When tetragonal As4 Be1 Ga2 Ge1 (space group I-42m) is calculated with HSE06, the computed minimum direct band gap is 1.66 eV, the computed band gap in the presence of spin-orbit coupling is 1.23 eV, the density is 5.08 g/cm^3 and the energy above the lowest-energy combination of other phases is 13 meV per atom. We ran r2SCANh on tetragonal ordered InAs₀.₂₅P₀.₇₅ (space group I-42m) and found that its V/N is 26.2 A^3/atom. When trigonal Ga6 In1 Sb29 (space group P3m1) is calculated with r2SCAN+rVV10, the V/N is 29.6 A^3/atom. When tolbachite (CuCl₂) is calculated with HSE06+D3, the V/N is 21.1 A^3/atom. Experimentally, it has a volume of 21.92 Å³/atom (diffraction). When rhombohedral Sb1 Si1 Te3 (space group R-3) is calculated with HSE06, the computed energy gap is 0.96 eV. Experiment gives it a band gap of 0.6 eV (powder, optical absorption edge). When orthorhombic Ga1 Mn2 O6 (space group Pnnm) is calculated with r2SCAN, the computed energy gap is 0.00 eV. When tetragonal Ca3 Ga2 O12 Sn3 (space group I-42d) is calculated with r2SCAN, the net spin moment is 0.00 μB per atom. We ran r2SCAN on the (10-11) surface of Pd2Bi3 (space group P63/mmc) and found that its vacuum work function is 4.29 eV. We ran r2SCAN on trigonal Cu2 Mg1 Te2 (space group P-3m1) and found that its rigidity modulus is 24 GPa and its E is 63 GPa. We ran r2SCAN+rVV10 on cubic Al2 As8 Ga3 In3 (space group I-43m) and found that its E_f is -0.44 eV atom⁻¹. We ran r2SCAN on cubic Cs2 O12 Pb1 W3 (space group P2₁3) and found that its K_0 is 99 GPa. When rhombohedral ordered Ga₀.₇₅Al₁.₂₅O₃ (space group R3) is calculated with r2SCAN, the E_f is -2.84 eV atom⁻¹. We ran HSE06 on monoclinic Au4 Hf3 Sn4 (space group Cm) and found that its computed energy gap is 0.44 eV. When Co3Bi2S2 (space group I213) is calculated with r2SCAN+rVV10, the net spin moment is 0.38 μB per atom. When monoclinic S16 Sr1 Zn15 (space group Pm) is calculated with r2SCANh, the net spin moment is 0.00 μB per atom. We ran r2SCAN on rhombohedral C2 Sc1 U1 (space group R-3m) and found that its density is 8.81 g/cm^3, its energy above the lowest-energy combination of other phases is 14 meV per atom, its E_coh per atom is 6.66 eV atom⁻¹ and its DOS(E_F) is 0.36 per eV per atom. When tetragonal Ag1 Mn1 S2 (space group I-42d) is calculated with r2SCAN, the E_f is -0.56 eV atom⁻¹. When hexagonal Bi1 Pd2 (space group P6₃/mmc) is calculated with r2SCAN+rVV10, the density is 12.70 g/cm^3, the energy above the lowest-energy combination of other phases is 61 meV per atom, the E_coh per atom is 4.03 eV atom⁻¹ and the DOS(E_F) is 0.45 per eV per atom. We ran r2SCAN+rVV10 on cubic Os1 S1 Se1 (space group P2₁3) and found that its rigidity modulus is 134 GPa and its E is 328 GPa. We ran HSE06 on tetragonal Co2 La2 O8 Sr1 Th1 (space group P4/nbm) and found that its computed energy gap is 3.06 eV. When a (10-11) slab of trigonal Ce1 O48 Sn16 Tc1 Zr6 (space group P-31m) is calculated with r2SCAN, the E_surf is 1.18 J/m2. We ran r2SCAN on cubic Al1 Au1 Be1 (space group F-43m) and found that its V/N is 16.1 A^3/atom. We ran r2SCAN+rVV10 on Ba2Y9B12 (space group P321) and found that its V/N is 18.4 A^3/atom. When a (101) slab of tetragonal O4 Pd2 Tl1 (space group I4₁/a) is calculated with r2SCAN, the E_surf is 1.37 J/m2.